Simulation summary

- orthorhombic MnPd$_{2}$ [Pnma]: r2SCAN formation energy from the elements -0.5 eV/atom
- tetragonal Ca$_{7}$PtTa$_{16}$O$_{48}$ [I4/mmm]: r2SCANh theoretical bandgap 2.9 eV
- pyrochlore Y$_{2}$Hf$_{2}$O$_{7}$: HSE06, of the electrons alone, at long wavelengths optical anisotropy Δn 0.000, real part of the refractive index 1.992
- GdI2 [P-3m1]: r2SCAN+rVV10 largest local moment 7.26 μ_B, J$_{s}$ 0.00 T, absolute DOS spin polarization at E$_{F}$ 0.00 %, magnetic energy difference ΔE = E$_{other}$ − E$_{FM}$ (lowest-energy other order) -15 meV per magnetic atom [measured: GdI2 (P63/mmc): saturation moment per atom 2.44 μB (bulk)]
- trigonal BeGa$_{2}$SbAsTe [P3m1]: r2SCAN+rVV10 magnetization M 0.0 μB per atom
- cubic LuSc$_{3}$Sb$_{4}$(310) slab [Pm$\bar{3}$m]: r2SCAN surface energy σ 0.8 J/m²
- orthorhombic Ca$_{6}$Cu$_{6}$BiSbP$_{4}$ [Amm2]: r2SCAN, harmonic r2SCAN frequency of the lowest optical mode at Γ (negative values denote imaginary frequencies) 59 cm⁻¹, frequency of the top phonon branch at Γ at the r2SCAN level, ignoring LO-TO splitting 338 cm⁻¹, minimum r2SCAN phonon frequency at cell-doubling zone-boundary points (negative if imaginary) 49 cm⁻¹, largest-magnitude imaginary frequency in the r2SCAN phonon spectrum (shown as negative, 0 if none) 0 cm⁻¹, maximum phonon energy ħω_max (r²SCAN) 339 cm⁻¹, average phonon frequency ⟨ω⟩ calculated with r2SCAN 169 cm⁻¹
- trigonal LiCdAl$_{3}$Si$_{3}$O$_{12}$ [P$\bar{3}$]: r2SCAN rigidity modulus 39 GPa, E-modulus 103 GPa
- Tb4Ga13 [P2/m]: r2SCAN mean atomic volume 20 Å³ per atom
- tetragonal CuAg$_{5}$In$_{2}$ [P4/mmm]: r2SCAN theoretical bandgap 0.0 eV
- NaCuO2 [Pmmn], (010) surface: r2SCAN+U+rVV10 surface energy σ 0.3 J/m²
- Ba3Y2F12 [P4/mbm]: r2SCAN D$_{calc}$ 5.09 g/cm3, energy relative to competing phases 30 meV atom⁻¹, cohesive energy per atom 5.80 eV/atom
- monoclinic LiHCO$_{3}$ [P2$_{1}$]: r2SCAN+rVV10 formation energy from the elements -1.6 eV/atom
- Mg3Zn5Pt4O16 [Cm], (201) surface: r2SCAN (remark: may be polar) surface energy σ 1.7 J/m²
- monoclinic Na$_{2}$Ni$_{2}$Mo$_{3}$O$_{12}$ [C2/c]: r2SCAN+U D$_{calc}$ 3.97 g/cm3, energy relative to competing phases 17 meV atom⁻¹
- tetragonal Hg$_{2}$SnSe$_{4}$ [I$\bar{4}$]: r2SCAN+rVV10 mean atomic volume 28 Å³ per atom [measured: volume 27.55 Å³/atom (diffraction)]
- MnHf3Se7 [Pnma]: r2SCAN+rVV10 rigidity modulus 27 GPa, E-modulus 67 GPa
- orthorhombic Sc$_{2}$SnS$_{4}$(100) slab [Pnma]: r2SCAN valence band maximum below the vacuum level 5.6 eV
- monoclinic Y$_{6}$WMo$_{5}$O$_{18}$ [P2$_{1}$], neutral missing Mo atom: r2SCAN+U vacancy-induced Δμ$_{tot}$ 0.00 μ_B
- trigonal Ni$_{2}$PtCu$_{2}$Al$_{5}$(01$\bar{1}$2) slab [P3m1]: r2SCAN H adsorption energy (r2SCAN) -0.44 eV, ΔE$_{ads}$(CH$_{3}$) at the r²SCAN level 0.49 eV, E$_{ads}$(H) − E$_{ads}$(CH$_{3}$) (r²SCAN) -0.93 eV
- tetragonal ZrPt$_{8}$Be$_{4}$ [I4/mmm]: r2SCAN D$_{calc}$ 15.69 g/cm3, cohesive energy per atom 5.77 eV/atom, electronic density of states at the Fermi level N(E$_{F}$) 0.346 per eV per atom
- rutile GeO2 [P42/mnm], (100) surface: r2SCAN valence band maximum below the vacuum level 8.7 eV
- trigonal YZnGaGe [P$\bar{3}$m1]: r2SCAN magnetization M 0.0 μB per atom
- La2UO6 [P212121]: HSE06 theoretical bandgap 4.1 eV